Calculated properties

## rock-salt TaC [Fm-3m], (110) surface, 7.9 Å film
PBE results
work function: 4.0 eV
measured: TaC (Fm-3m): work function 3.8 eV

## TaNb2CN2 [Imm2], (010) surface, 8.8 Å film
r²SCAN results
work function: 2.8 eV

## V$_{2}$N(110) [#141], 7.0 Å film
WC results
work function: 3.6 eV

## Fe(001) [#225], 13.6 Å film
PBEsol results
remark: doubtful
work function: 5.1 eV
measured: Fe (bcc, Im-3m): work function 4.68 eV (single crystal, (001) face)

## WCoCuAl(110) [#99], 3.9 Å film
r2SCAN+rVV10 results
work function: 4.5 eV

## TiRuO$_{4}$(010) [#65], 6.7 Å film
PBE results
work function: 5.8 eV

## HfSeTe, bismuth replacing tellurium in a sheet, 1 in 12
PBEsol results
work function: 4.8 eV

## Sc$_{2}$AlIn$_{3}$N$_{6}$(010) [#12], 4.8 Å film
r²SCAN results
work function: 3.6 eV

## Ta2AsP [Imm2], (010) surface, 5.1 Å film
LDA results
work function: 4.8 eV

## HfGa2-type TiAl$_{2}$(001), 18.2 Å film
vdW-DF-cx results
work function: 4.0 eV

## Fe3Ni2, (0001) film, about 8 Å thick ({111} on the underlying cubic axes), with Ru for the outermost Fe
PBEsol results
work function: 3.7 eV

## GaHg(001) [#198], 8.6 Å film
PBE results
work function: 4.2 eV

## NbP [I41md], (110) surface, 5.9 Å film
PBE results
work function: 3.8 eV

## CoCu [P-6m2], (11-20) surface, 3.7 Å film
PBE results
work function: 4.2 eV

## LaScGe(100) [#139], 6.5 Å film
PBEsol results
work function: 3.3 eV

## NiGe, (001) surface slab, about 9 Å thick, with Al for the outermost Ge
r²SCAN results
work function: 4.0 eV

## GaBSb$_{2}$(11-20) [#156], 6.0 Å film
PBEsol results
work function: 4.2 eV

## InSb(100) [#44], 16.8 Å film
PBE results
work function: 4.2 eV
measured: InSb (F-43m): work function 4.77 eV (300 K, photoelectric emission)

## Ag3Pd [Pm-3m], (111) surface, 11.8 Å film
AM05 results
work function: 4.6 eV

## PbSi$_{2}$Ge$_{3}$(010) [#44], 6.1 Å film
PBEsol results
work function: 4.8 eV

## α-MoGe$_{2}$(001), 12.8 Å film
PBEsol results
work function: 4.0 eV

## AgCu, (001) surface slab, about 9 Å thick, with Ir for the outermost Ag
r²SCAN results
work function: 5.4 eV

## VMoN$_{2}$(10-10) [#164], 7.2 Å film
PBEsol results
work function: 4.5 eV

## ordered NiGe$_{0.5}$Si$_{0.5}$(010) [#11], 6.8 Å film
r²SCAN results
work function: 4.8 eV

## PdNiGaAs [Pmn21], (010) surface, 11.3 Å film
LDA results
work function: 5.0 eV

## MnFePtNi [P4mm], (110) surface, 7.6 Å film
r²SCAN results
work function: 4.6 eV

## CoWP(001) [#62], 13.4 Å film
r²SCAN results
work function: 4.3 eV

## WRuO$_{4}$(010) [#65], 10.3 Å film
PBEsol results
work function: 5.2 eV

## TiSiGe(100) [#12], 6.9 Å film
LDA results
work function: 4.4 eV

## hcp Li [P63/mmc], (0001) surface, 10.0 Å film
LDA results
work function: 3.5 eV
measured: Li (Im-3m): work function 2.93 eV

## AuAg$_{3}$(11-20) [#166], 7.4 Å film
PBE results
work function: 4.3 eV

## CdO, (110) surface slab, about 14 Å thick, with Cu for the outermost Cd
LDA results
work function: 6.0 eV